optB88-vdW run on orthorhombic ditantalum pentoxide (Ta₂O₅) (Cmmm, orthorhombic), (110) facet, 3.7 Å thick layer finished: theoretical smallest direct gap = 2.921 eV [lab value: bulk Ta2O5 (Amm2): band gap = 4.0 eV (powder, diffuse reflectance)]